Simulation summary

Compound, Space group, System, Functional, Remark, Computed band gap [eV], experiment
C, R-3m, -0.5% uniaxial strain along [0001], r2SCAN, -, 0.00, "unstrained C (diamond, Fd-3m): band gap = 5.5 eV (298 K)"
BaAuBiSe3, #11, -, HSE06, -, 1.36, -
RuAl3, #194, under biaxial strain of +2% in the (11-20) plane, HSE06, -, 0.00, -
In4HgS3, P2/c, -, MGGAC, -, 0.00, -
Cd3ZnSSe3, #156, under uniaxial strain of +1.5% in the [1-100] direction, PBE0-1/3, -, 2.76, -
MgGeS3, #15, -, r2SCAN0, -, 3.44, -
NaLiGeTeO6, R3, -2% biaxial strain in the (0001) plane, r2SCAN-L, -, 4.00, -
CdSrPBr, #160, -, HSE06, -, 2.03, -
MnFe3, Pmma, "+4.5% uniaxial strain along [100], other dimensions held", HSE06, -, 0.00, -
selenium(IV) oxide (SeO2), #9, -, HSE06+D3, -, 4.62, -
BaHgP, P63/mmc, -, sX-LDA, -, 0.00, -
AsSe2, #12, 4 GPa, ωB97X, -, 4.85, -
RbLuTe2, #194, -, HSE06, -, 2.13, -
GaAlPAs, #156, under biaxial strain of -1.5% in the (0001) plane, DD-PBE0, -, 1.60, -
SrHfN2O8, #147, -, MGGAC, -, 4.50, -
Nb3TeI7, #156, under uniaxial strain of +0.8% in the [11-20] direction, HSE06+D3(BJ), -, 1.20, -
NbZn2, #139, -, LDA, -, 0.00, -
AsOF, #4, -, GW (G₀W₀@HSE06), -, 6.28, -
SrFeAlSe4, #125, -, AM05, -, 0.00, -
C30H20, P-1, at 2 GPa, HSE06+D3, -, 2.08, -
W2SSe3, #8, -, HSE06+D3(BJ), -, 1.46, -
C14H18Ag2Cl4N2, #12, -, v2-sregTM, -, 0.86, -
CaNiO2, P4/mmm, at 12 GPa, HSE06, doubtful, 1.55, -
Ti3Cr2C2N3, #107, -, r2SCAN, -, 0.00, -
Mn2Ni4PtPd, #47, under biaxial strain of +2.25% in the (001) plane, HISS, -, 0.00, -
gallium monosulfide (GaS), #166, under uniaxial strain of -1.2% in the [11-20] direction, B3PW91, -, 2.94, "GaS (3-layer polytype, R-3m): band gap = 2.55 eV (film, room-temperature photoluminescence)"
MoAu5, P-62m, "+2% biaxial strain in the (0001) plane, other dimensions held", PBEsol, -, 0.00, -
MgLi2GeSe4, #121, -, PBEsol, -, 1.69, -
Ag3SO3F3, #146, -, PBEsol, doubtful: it relaxed to a cell whose proportions differ from the given one's by over 8%, 0.07, -
PtCu3, #25, under uniaxial strain of -3% in the [010] direction, LDA+SOC, -, 0.00, "unstrained PtCu3 (disordered fcc (A1), Fm-3m): band gap = 0 eV (metallic, no gap)"
InGaS3, #169, under uniaxial strain of -3% in the [0001] direction, r2SCAN, -, 2.68, unstrained InGaS3 (P61): band gap = 2.73 eV (imaging spectroscopic ellipsometry)
Hf6NiBi2, #189, -, HSE06, -, 0.00, -